{"compound": "HfTiSiGe", "space_group": "Pmmm", "method": "PET-OMAD-S (machine-learned potential)", "remark": "without LO-TO splitting", "highest phonon wavenumber at q = 0 (without LO–TO splitting) [1/cm]": 317}
{"compound": "Ag₂PdBr₄", "space_group": "P4/mmm", "method": "PET-OMAD-S (machine-learned potential)", "remark": "without LO-TO splitting", "highest phonon wavenumber at q = 0 (without LO–TO splitting) [1/cm]": 272}
{"compound": "MgSiO₃", "space_group": "C2/m", "system": "-3% (100) biaxial strain", "method": "MACE-MPA-0 (machine-learned potential)", "remark": "without LO-TO splitting", "highest phonon wavenumber at q = 0 (without LO–TO splitting) [1/cm]": 1014, "experiment": "unstrained MgSiO3 (R-3): highest zone-centre phonon 802 cm⁻¹ (powder, 293 K, Raman spectroscopy)"}
{"compound": "AgInCl4", "space_group": "C2/m", "method": "PBE+D3(BJ)", "remark": "without LO-TO splitting", "highest phonon wavenumber at q = 0 (without LO–TO splitting) [1/cm]": 280}
{"compound": "wurtzite GaSb", "method": "r2SCAN", "remark": "without LO-TO splitting", "highest phonon wavenumber at q = 0 (without LO–TO splitting) [1/cm]": 226, "experiment": "GaSb (zinc blende, F-43m): highest zone-centre phonon 225.6 cm⁻¹ (Raman scattering)"}
{"compound": "RuNiAl2", "space_group": "P4/mmm", "system": "+3% shear strain between [100] and [001]", "method": "MACE-MPA-0 (machine-learned potential)", "remark": "without LO-TO splitting", "highest phonon wavenumber at q = 0 (without LO–TO splitting) [1/cm]": 377}
{"compound": "FeMn₂PtNi₄", "space_group": "P4mm", "method": "MACE-MPA-0 (machine-learned potential)", "remark": "without LO-TO splitting", "highest phonon wavenumber at q = 0 (without LO–TO splitting) [1/cm]": 234}
{"compound": "Ta₄NbTiC₄", "space_group": "C2/m", "method": "PET-OMat-S (machine-learned potential)", "remark": "without LO-TO splitting", "highest phonon wavenumber at q = 0 (without LO–TO splitting) [1/cm]": 679}
{"compound": "CdSnO2", "space_group": "P4mm", "method": "SevenNet-l3i5+D3(BJ) (machine-learned potential)", "remark": "doubtful: it relaxed to a cell whose proportions differ from the given one's by over 8%; without LO-TO splitting", "highest phonon wavenumber at q = 0 (without LO–TO splitting) [1/cm]": 404}
{"compound": "Y₂Ni₃AsCl", "space_group": "R3m", "method": "MACE-MPA-0 (machine-learned potential)", "remark": "without LO-TO splitting", "highest phonon wavenumber at q = 0 (without LO–TO splitting) [1/cm]": 239}
{"compound": "CoPdF₄", "space_group": "Cmmm", "method": "SevenNet-0 (machine-learned potential)", "remark": "without LO-TO splitting", "highest phonon wavenumber at q = 0 (without LO–TO splitting) [1/cm]": 389}
{"compound": "Co5Ag6Au", "space_group": "P3m1", "method": "PET-OMat-S (machine-learned potential)", "remark": "without LO-TO splitting", "highest phonon wavenumber at q = 0 (without LO–TO splitting) [1/cm]": 257}